When W₂MoSi₆ (space group C222) is calculated with GGA-PBE, the volume is 13.6 Å^3/atom.

We ran SevenNet-0 (machine-learned potential) on Ir₂NiCoAl₄ (space group Cmmm) and found that its volume is 12.8 Å^3/atom.

When GaAlP₂ (space group P3m1) (at 8 gigapascals) is calculated with r²SCAN, the volume is 18.9 Å^3/atom.

We ran GGA-PBEsol on SnBiSbS₄ (space group I4̄m2) and found that its volume is 24.9 Å^3/atom.

When InScO₃ (space group R32) is calculated with revTPSS, the volume is 12.5 Å^3/atom.

We ran r2SCAN+rVV10 on AlB₃N₂P₂ (space group Pmm2) and found that its volume is 13.2 Å^3/atom.

We ran GGA-PBEsol on AuAl2Bi2 (space group C2/c) (+0.5% uniaxial strain along [001]) and found that its volume is 23.5 Å^3/atom.

When Pt2GeSi (space group Pmc21) (+2% biaxial strain in the (001) plane) is calculated with SevenNet-0 (machine-learned potential), the volume is 16.5 Å^3/atom.

We ran PBEsol+D3(BJ) on CuPt-ordered In₂PAs (+3% isotropic strain within the (101̄0) plane) and found that its volume is 26.8 Å^3/atom.

We ran BLYP on HfTi₃ (space group P4/mmm) and found that its volume is 19.2 Å^3/atom.

We ran r²SCAN on Ba2RuNbO6 (space group P4/mmm) (at 7.5 GPa) and found that its volume is 12.9 Å^3/atom.

We ran GGA-PBE on magnesium silicon nitride (MgSiN₂) (space group P6̄m2) and found that its volume is 10.0 Å^3/atom.

When GeSb2Se4 (space group R3m) is calculated with rev-vdW-DF2, the volume is 26.1 Å^3/atom.

When CuZnO₂ (space group P4̄m2) is calculated with GGA-PBE, the volume is 12.1 Å^3/atom.

We ran GGA-PBEsol on CrFePtNi (space group Pmm2) (+1.5% isotropic strain within the (100) plane) and found that its volume is 12.4 Å^3/atom.

When AlAg (space group Cmmm) is calculated with GGA-PBE, the volume is 17.3 Å^3/atom. In experiments on AlAg (R-3m), the volume is 17.18 Å³/atom (diffraction).